rVV10 predicts that silicon tetrabromide in I-42m, tetragonal has an average volume per atom of 32.6 Å³ per atom. In experiments on SiBr4 (P21/c), the volume is 33.91 Å³/atom (147 K, diffraction).

PET-OMat-S+D3(BJ) (machine-learned potential) predicts that Li4Zr2Se3S3 in Cm, monoclinic has an average volume per atom of 19.9 Å³ per atom.

r2SCAN meta-GGA predicts that BaCdGa3 in I-4m2, tetragonal has an average volume per atom of 23.7 Å³ per atom.

LC-ωPBE predicts that NaS in C2/m has an average volume per atom of 20.6 Å³ per atom. In the lab, NaS (R-3m) shows a volume of 26.23 Å³/atom (diffraction).

DFT (PBEsol) predicts that Hf3Si2 in P4/mbm, tetragonal has an average volume per atom of 17.6 Å³ per atom.

SCAN+rVV10 gives YRhTe in F-43m an average volume per atom of 22.4 Å³ per atom.

TM predicts that MgHf3C in Pm-3m, cubic has an average volume per atom of 18.2 Å³ per atom.

DFT (PBEsol) gives Ti2V3C4 in C2/m (at 4 GPa) an average volume per atom of 9.9 Å³ per atom.

PET-OMAD-S (machine-learned potential) gives vanadium monosulfide in P-6m2, hexagonal an average volume per atom of 12.7 Å³ per atom. In experiments on VS (P63/mmc), the volume is 14.21 Å³/atom (diffraction).

DFT (PBEsol) predicts that WMo2Cr in F-43m, cubic (-0.75% (001) biaxial strain) has an average volume per atom of 14.3 Å³ per atom.

HSE06 hybrid DFT gives Pb3GeSn2 in P3m1, trigonal an average volume per atom of 36.2 Å³ per atom.

r2SCAN-L predicts that rocksalt scandium monoselenide (+0.75% (110) biaxial strain) has an average volume per atom of 20.5 Å³ per atom. Experimentally, unstrained ScSe (Fm-3m) has a volume of 20.09 Å³/atom (diffraction).

PET-OMat-S+D3(BJ) (machine-learned potential) predicts that CdPbSeTe in P3m1, trigonal (under an applied pressure of 1.5 GPa) has an average volume per atom of 31.7 Å³ per atom.

DFT (PBEsol) gives Pb6SnS7 in R-3m, rhombohedral an average volume per atom of 25.4 Å³ per atom.

HSE06 hybrid DFT predicts that SrCaSc2P2O2 in Pm has an average volume per atom of 22.7 Å³ per atom.

AM05 predicts that Sc2SiTe in R-3m, rhombohedral (+2% (10-10) biaxial strain) has an average volume per atom of 22.8 Å³ per atom.

DFT (PBEsol) gives YSc2In3TeS5 in Cm an average volume per atom of 24.7 Å³ per atom.

r2SCAN meta-GGA gives Al3PAsSb in Cm, monoclinic (under an applied pressure of 0.5 GPa) an average volume per atom of 23.9 Å³ per atom.

LAK predicts that TiPd2 in I4/mmm (+3% uniaxial strain along [100]) has an average volume per atom of 16.1 Å³ per atom.

DFT (PBEsol) predicts that In2GaAlSb4 in R3m, rhombohedral has an average volume per atom of 31.7 Å³ per atom.

HSE12s predicts that MgNi2Al in P4/mmm (+0.75% uniaxial strain along [110]) has an average volume per atom of 12.7 Å³ per atom.

r2SCAN+rVV10 predicts that Ta2NbSi in Ama2, orthorhombic (+0.5% (010) biaxial strain) has an average volume per atom of 16.5 Å³ per atom.

revPBE0 predicts that half-Heusler TiPdGe (-1.5% (110) biaxial strain) has an average volume per atom of 17.0 Å³ per atom. When unstrained TiPdGe (P-62m) is measured, the volume is 15.52 Å³/atom (293 K, diffraction).

MACE-MPA-0 (machine-learned potential) predicts that Ti2VB6 in P6/mmm, hexagonal has an average volume per atom of 8.3 Å³ per atom.

HSE06 hybrid DFT gives ScHfRuCo in F-43m, cubic an average volume per atom of 15.9 Å³ per atom.

PET-OMat-S (machine-learned potential) predicts that LiScSSe in P3m1, trigonal has an average volume per atom of 21.3 Å³ per atom.

DFT (PBEsol) gives Ca6Mg2O in Fm-3m, cubic an average volume per atom of 28.9 Å³ per atom.

DFT (PBEsol) predicts that Mn4Fe2GeSi in P-4m2, tetragonal (remark: doubtful) has an average volume per atom of 10.9 Å³ per atom.

PBE0 gives Ca4OS3 in Pmn21 an average volume per atom of 25.2 Å³ per atom.

LC-ωPBE+SOC predicts that TlAsS2 in R3m has an average volume per atom of 23.2 Å³ per atom. When TlAsS2 (P21/c) is measured, the volume is 25.61 Å³/atom (diffraction).

r2SCAN meta-GGA gives K2Na2OSe in P4mm, tetragonal (+0.8% (100) biaxial strain) an average volume per atom of 22.7 Å³ per atom.

PET-OMAD-S (machine-learned potential) gives dititanium carbide in R-3m, rhombohedral an average volume per atom of 12.9 Å³ per atom.